DFT results

r2SCAN meta-GGA run on NaO3 in P21, +1% uniaxial strain along [001] (remark: doubtful: two programs disagree under PBEsol) finished: min. O–1NN distance = 1.340 Å, distance from O to its farthest first-shell neighbor = 1.351 Å
HSE06 hybrid DFT run on CrB-type YSi, -4.5% strain along [010], no Poisson relaxation (remark: without LO-TO splitting) finished: highest optical phonon frequency at Γ = 380 cm-1
DFT (PBEsol) run on Cs2Cu2SSe in Amm2 finished: shear modulus (VRH average) = 6.59 GPa, Young's modulus (Voigt–Reuss–Hill average) = 17.51 GPa, Poisson's ratio (Voigt–Reuss–Hill average) = 0.329, polycrystalline longitudinal sound velocity = 2.505 km/s, aggregate shear-wave velocity V_S = 1.266 km/s
HSE03 run on SrSe2 in I4/mmm finished: calculated bandgap = 0.00 eV
r2SCAN+rVV10 run on Ge3C in P3m1, ε_biax = -1.6% in the (10-10) plane finished: DOS within ~0.2 eV of E_F = 0.150 states/eV per atom, Fermi-surface average of v_F = 4.157 10⁵ m/s, strain energy = 6.663 meV/atom, avg. in-plane stress (+ = tension) = -3.903 GPa
DFT-LDA run on Pb2MgSnSe4 in P2/m, +2.25% axial strain in the [010] direction finished: lowest zone-center optical phonon frequency (negative if imaginary) = 39.96 cm-1
DFT (PBEsol) run on Au2GeS3 in Cc finished: lowest zone-center optical phonon frequency (negative if imaginary) = 18.88 cm-1
HSE06 hybrid DFT run on Pt2Ni2Cu3Ru in Fmmm finished: mean atomic volume = 12.6 Å^3/atom
DFT (PBEsol) run on BeCuSb in R-3m finished: DOS within ~0.2 eV of E_F = 0.346 states/eV per atom
HSE06 hybrid DFT run on CsRb2Na3As2 in R-3m finished: D_calc = 2.817 g/cm3, average nearest-neighbor distance = 3.150 Å, cell length a = 6.555 Å, c-axis length = 24.84 Å, average bond length from Cs to its 13 closest atoms = 4.200 Å, average bond length from Rb to its 13 closest atoms = 4.042 Å
DFT (PBEsol) run on ZrAl2Si in I4/mmm finished: mean atomic volume = 16.5 Å^3/atom
r2SCAN meta-GGA run on BNbO4 in I41/amd finished: mean atomic volume = 8.9 Å^3/atom; vs measured: volume = 8.81 Å³/atom (diffraction)